[HLE17] triclinic Sr2LaRuO6 [P-1, #2], fixed Ba2LaRuO6 cell: highest spin moment of any atom = 2.181 μ_B
[HSE06] KNiGaF6 [P312]: highest spin moment of any atom = 1.790 μ_B, median optical transition energy = 18.77 eV
[HSE06] double perovskite Ba2FeMoO6 [Fm-3m, #225], biaxially strained by -2.4% in the (110) plane (remark: doubtful): highest spin moment of any atom = 4.024 μ_B; vs measured: unstrained Ba2FeMoO6 (Fm-3m): ordered moment = 4.1 μB (for Fe, 10 K, neutron powder diffraction)
[LDA] tetragonal Tl2NiCl5 [I4mm, #107]: highest spin moment of any atom = 0.589 μ_B, hole effective mass (harmonic mean over directions) = 2.471 m0
[HSE06] tetragonal Cr2FeGaN [P4/mmm, #123], biaxially strained by -1.2% in the (001) plane: highest spin moment of any atom = 2.561 μ_B
[r2SCAN] trigonal Li3CeSb2 [P-3m1, #164]: highest spin moment of any atom = 1.013 μ_B, median optical transition energy = 2.879 eV
[HSE06] rhombohedral Sc2VAlO6 [R3, #146]: highest spin moment of any atom = 1.830 μ_B
[HSE06] monoclinic BiMnO3 [C2/c, #15], (100)-layered antiferromagnetic order: highest spin moment of any atom = 4.527 μ_B; vs measured: BiMnO3 (monoclinic perovskite, C2): ordered moment = 3.2 μB (for Mn, 20 K, neutron powder diffraction)
[PBEsol+SOC] DyInSe2 [R-3m]: highest spin moment of any atom = 4.579 μ_B, magnitude of the largest atomic orbital magnetic moment = 2.943 μ_B
[r2SCAN+rVV10] trigonal H2Mn2O3 [P-3m1, #164] (remark: not the ground state): highest spin moment of any atom = 4.548 μ_B
[r2SCAN+SOC] trigonal Cs3ErV2O8 [P-3m1, #164]: highest spin moment of any atom = 2.865 μ_B, magnitude of the largest atomic orbital magnetic moment = 0.965 μ_B
[PBEsol] orthorhombic Rh2Ni3 [Immm, #71], biaxially strained by -1.5% in the (001) plane (remark: doubtful): highest spin moment of any atom = 0.327 μ_B
[TASK] triclinic NiTa2Cl12 [P-1, #2]: highest spin moment of any atom = 1.624 μ_B
[r2SCAN] Rb2MoOCl5 [I4mm], +1% biaxial strain in the (110) plane: highest spin moment of any atom = 0.877 μ_B, elastic strain energy = 0.242 meV/atom, mean biaxial stress (tension positive) = 0.208 GPa
[HSEsol] α-TeVO4, biaxially strained by +1.5% in the (100) plane: highest spin moment of any atom = 1.030 μ_B
[PBEsol] tetragonal EuCuTeF [P4/nmm, #129]: highest spin moment of any atom = 6.761 μ_B